Simulation summary

formula, symmetry, case, theory, remark, result, observed
In₂SnF₄, I4/mmm, -, r2SCAN+rVV10, -, volume 18.0 A^3/atom, -
CaCdAl₈O₁₄, C2, -, r2SCAN, -, ε_s 9.0, -
Ga₃SbNAs₃, Pmm2, -, BLYP, -, N(E) within ~0.2 eV of E_F 0.401 states/eV per atom, -
BaCaAu2, P4/mmm, -, PBEsol, -, formation energy from the elements -0.69 eV per atom, -
rock-salt yttrium antimonide, -, -, HSE12s, -, computed electronic band gap 0.00 eV, -
HfMoGe, Pnma, -, r2SCAN+SOC, -, volume 17.1 A^3/atom, -
BaAg₂SiS₄, I-42m, -, HSE06, -, computed electronic band gap 2.04 eV, band gap 2.2 eV (tetragonal)
Mg₂Sr, I4₁/amd, -, PET-OMat-S (machine-learned potential), -, volume 31.2 A^3/atom, Mg2Sr (P63/mmc): volume 31.40 Å³/atom (diffraction)
Li₂InBr₃, P-4m2, at 4 gigapascals, BEEF-vdW, -, volume 24.6 A^3/atom, -
ZnHgTi₂O₆, R3, uniaxial [0001] strain of +1.2%, r2SCAN, -, ε_s 28.8, -
IO₂F (iodyl fluoride), Cc, -, PET-OMat-S+D3(BJ) (machine-learned potential), -, lowest q = 0 optical phonon frequency ν_opt (minus sign if imaginary) 83.88 cm^-1, -
Y₂O₂Te (yttrium oxytelluride), I4/mmm, (110) plane strained biaxially by +0.8%, PBEsol, -, perpendicular strain ε_⊥ along the (110) normal -0.412 %, -
TiMoSi₄, F222, -, rev-vdW-DF2, -, formation energy from the elements -0.44 eV per atom, -
Sn2BiSbSe5, Cm, -, r2SCAN, -, cell parameter a 13.35 Å; lattice parameter b 5.916 Å; cell parameter along the c axis 9.426 Å; volumetric mass density 6.031 g/cc; nearest-neighbor distance averaged over all atoms 2.748 Å; conventional unit cell angle β 134.6 deg, -
LaCo₅Al₂, I4/mmm, -, PET-OMat-S (machine-learned potential), -, compression modulus 113 GPa, -
TlCdFBr₂, P2₁/m, (001) plane strained biaxially by -1%, r2SCAN+rVV10, -, cell parameter a 7.854 Å; lattice parameter b 4.001 Å; cell parameter along the c axis 8.901 Å; volumetric mass density 6.206 g/cc; nearest-neighbor distance averaged over all atoms 2.500 Å; d_min(Br–first shell) 2.712 Å, -
Ag2AsS3, Imm2, "-4.5% biaxial strain in the (100) plane, other dimensions held", r2SCAN, -, lowest q = 0 optical phonon frequency ν_opt (minus sign if imaginary) 35.47 cm^-1, -
Ni₂Zn₂Ge, P-3m1, -, HSE06, without LO-TO splitting, top zone-centre optical mode 263 cm^-1, -
LaPd4Cu, Cmmm, -, PBEsol, -, N(E) within ~0.2 eV of E_F 0.508 states/eV per atom; Voigt–Reuss–Hill shear modulus 51.44 GPa; isotropic Young's modulus in the Voigt–Reuss–Hill (VRH) scheme 137.9 GPa; direction-averaged ω_p 3.999 eV; ⟨ρλ⟩ (orientational average) 15.11 10⁻¹⁶ Ω m²; Voigt-Reuss-Hill Poisson ratio ν_VRH 0.340, -
IrRhAgGa, F-43m, cell parameters taken from IrRhZnGa, PBEsol, -, lowest q = 0 optical phonon frequency ν_opt (minus sign if imaginary) 162.1 cm^-1, -
Cd₄Mg₃Se₂Te₅, R3m, -, PET-MAD-S 1.6+D3(BJ) (machine-learned potential), -, formation energy from the elements -0.84 eV per atom, -
CdAl₃N, Pm-3m, -, r2SCAN, -, volume 14.0 A^3/atom, -
Al₃B₂P₅, R3m, -, PET-MAD-S 1.6 (machine-learned potential), -, volume 17.0 A^3/atom, -
Zr₈AlIn, P4/m, -, MACE-MPA-0 (machine-learned potential), -, volume 21.9 A^3/atom, -
VCr₂SiC₄, P3m1, -, r2SCAN, -, volume 10.4 A^3/atom, -
AlB₂N₃, I-4m2, at 3 gigapascals, r2SCAN, -, ΔV/V -0.945 %, -
Ba₆S₅Te, C2/m, -, rev-vdW-DF2, -, lowest q = 0 optical phonon frequency ν_opt (minus sign if imaginary) 64.86 cm^-1, -
Mg2AlGaAs2O2, Pc, -, HSE06, -, computed electronic band gap 1.88 eV, -
SrMgTl₂Cl₆, R-3, -, MACE-MPA-0 (machine-learned potential), -, formation energy from the elements -1.82 eV per atom, -
Y₂SbO₂, I4/mmm, -, r2SCAN, -, volumetric mass density 5.613 g/cc; nearest-neighbor distance averaged over all atoms 2.476 Å; cell parameter a 3.842 Å; cell parameter along the c axis 13.29 Å; average Sb-site bond length (20 nearest neighbors) 3.705 Å, -
Ti₃WPt₂, P4/mmm, -, TM, -, N(E) within ~0.2 eV of E_F 0.904 states/eV per atom, -
LaIrRh, Imma, -, PBEsol, -, intrinsic resistivity at 300 K 39.7 micro-ohm cm, -